Crystal, Symmetry, System, Method, Remark, Result, measured
BaAg2SnSi, I4mm, -, PET-OMat-S (machine-learned potential), -, shear modulus (Hill average) 26.36 GPa; Young's modulus (Hill average) 67.63 GPa; elastic constant C11 87.44 GPa; elastic constant C12 24.58 GPa; elastic constant C13 41.23 GPa; elastic constant C33 78.63 GPa, -
LiMgPdPb, F-43m, -, LDA, -, density of states within about 0.2 eV of the Fermi level 0.268 states/eV per atom; mean Fermi velocity 9.619 10⁵ m/s, -
Fe7Ni3, C2/m, -1% uniaxial strain along [001], BEEF-vdW, -, net moment 1.9 μB/atom, "unstrained Fe0.7Ni0.3 (alloy, fcc, Fm-3m): saturation moment per atom 1.16 μB (powder, 5 K, 5 μm single-crystal particles, magnetization curve extrapolation)"
Ca2CdPSb, Cmc2_1, [100] axis strained uniaxially by +0.5%, r2SCAN, doubtful, mean electron mass 0.21 m_e, -
CaHgGa6, P4/mmm, at 5 GPa, MS2, -, calculated band gap 0.0 eV, -
YGeTaO6, P4_2nm, cell parameters taken from ScGeTaO6, HSE06, -, calculated band gap 4.4 eV, -
UIr3B2, P6/mmm, -, OFR2, -, volume 13 Å³/atom, volume 13.24 Å³/atom (diffraction)
MnFePd3Ni3, C2/m, -, HSE06, doubtful: the cell isn't fully relaxed, longitudinal speed of sound in a polycrystal 3.635 km/s; transverse speed of sound in a polycrystal 1.802 km/s; elastic Debye temperature 251.0 K, -